Simulation summary

C1 N8 Si5 [I-4] by DFT-PBEsol -> electron band mass 0.55 m_e
FeNbAs2Cl2 [P-6m2], +2% biaxial strain in the (0001) plane by DFT-PBE -> net spin moment 0.07 Bohr magnetons per atom
In2 Mo1 O6 [P42/mnm] by DFT-PBE -> computed smallest valence-to-conduction band gap at the same k-point 0.887 eV
Mo3 Nb1 [Cmmm], +2% axial strain in the [010] direction by optB88-vdW -> near-Fermi-level density of states (DOS, window half-width ≈ 0.2 eV) 0.535 states/eV per atom, average electron speed at the Fermi level 7.051 10⁵ m/s, E_strain 4.767 meV per atom, tension-positive uniaxial stress 4.700 GPa
antifluorite sodium selenide [Fm-3m], +2% [001] uniaxial strain, lateral dimensions fixed by MACE-MPA-0 (machine-learned potential) -> E_strain 1.672 meV per atom, tension-positive uniaxial stress 0.981 GPa
Ag1 W4 [I4/mmm] by EAM (force field) -> G_VRH 112.9 GPa, Young's modulus E in the Hill approximation 295.6 GPa, second-order elastic constant C11 442.4 GPa, second-order elastic constant C12 205.3 GPa, second-order elastic constant C13 206.6 GPa, second-order elastic constant C33 276.6 GPa
As3 Cs1 Hg1 O6 [R3] by PBE0@PBE -> computed smallest valence-to-conduction band gap at the same k-point 3.797 eV
Cd1 Mg1 O2 [R-3m] by GW (G0W0@PBE) -> computed band gap 2.64 eV
Se6 Sn2 V1 [P-3m1], +3.38% shear, axes [11-20] and [0001] by PBE+D3(BJ) -> net spin moment 0.13 Bohr magnetons per atom
Ba6 Ge1 N2 Te1 [P-6m2] by PET-MAD-S 1.6 (machine-learned potential) -> V/N 32.5 Å3/atom
As2 Cd4 S1 [P3m1] by SevenNet-0 (machine-learned potential) (remark: without LO-TO splitting) -> highest optical phonon frequency at Γ 286 cm-1
RbNa5S6 [Amm2] by DFT (LDA) -> hole eff. mass (directional harmonic avg.) 1.241 m_e
tetragonal lead titanate [P4mm] by DFT-PBEsol -> V/N 12.6 Å3/atom [measured: volume = 12.62 Å³/atom (298 K, diffraction)]
ZrTiS4 [P4/nbm], started as P4/nbm by GFN1-xTB (tight binding) -> V/N 18.5 Å3/atom
Mo2 S3 Se1, nanosheet, strained +2.4% along both in-plane axes by DFT-r2SCAN (remark: doubtful) -> electron affinity (EA) 4.87 eV
Be12 Co1 [I4/mmm], -1.5% (001) biaxial strain, out-of-plane dimension fixed by DFT-r2SCAN -> near-Fermi-level density of states (DOS, window half-width ≈ 0.4 eV) 0.155 states/eV per atom
Ba1 Hf2 O6 Pb1 [Pmm2] by DFT-r2SCAN -> electron band mass 0.90 m_e
L12 titanium trialuminide [Pm-3m] by DFT-PBEsol -> V/N 15.4 Å3/atom
Ge1 Ni4 Si3 [R3], +0.5% equibiaxial strain in (0001) by DFT-PBE -> strain perpendicular to the (0001) plane -0.538 %
alpha-manganese telluride, -3% axial strain in the [0001] direction by DFT-PBE -> net spin moment 0.00 Bohr magnetons per atom
CsCl-type PdZn by DFT-PBEsol -> V/N 13.7 Å3/atom [measured: PdZn (P4/mmm): volume = 14.06 Å³/atom (diffraction)]
Sn8C7Ge [P3m1] by rev-vdW-DF2 -> V/N 17.6 Å3/atom
Ga2NP [P3m1], on the lattice of Al2NP by PBE+D4 -> near-Fermi-level density of states (DOS, window half-width ≈ 0.2 eV) 0.073 states/eV per atom
cubic potassium manganese fluoride by DFT-PBE (remark: not the ground state) -> V/N 15.3 Å3/atom [measured: volume = 14.66 Å³/atom (190 K, diffraction)]
F6 Ni2 O1 Pb2 [Fd-3m] by DFT-r2SCAN -> maximum local spin moment 1.760 μ_B
K5 Na1 Se3 [P-62m], cell parameters taken from K5AgSe3 by DFT-PBEsol -> computed smallest valence-to-conduction band gap at the same k-point 1.252 eV
thortveitite-type indium germanate, -0.8% axial strain in the [100] direction by HSE06@PBE -> computed band gap 3.50 eV [measured: unstrained In2Ge2O7 (C2/m): band gap = 4.43 eV]
Ti1 W1 [Pm-3m], +0.5% equibiaxial strain in (001) by EAM (force field) (remark: without LO-TO splitting) -> highest optical phonon frequency at Γ 251 cm-1
Pt2 S1 Se3, nanosheet, strained -2% along both in-plane axes by DFT-PBEsol (remark: doubtful) -> electron affinity (EA) 4.17 eV
Pt1 Se1 Te1, nanosheet by DFT (LDA) -> computed band gap 0.96 eV
Cl5 Re2 S4 [P1] by TASK -> computed band gap 1.13 eV
Li2 Mg1 Mn3 O8 [R-3m] by rSCAN -> maximum local spin moment 2.882 μ_B [measured: Li2 Mg1 Mn3 O8 (cation-ordered cubic spinel, P4332): ordered moment = 3 μB (powder, for Mn, 1.8 K, SQUID magnetisation isotherm up to 7 T)]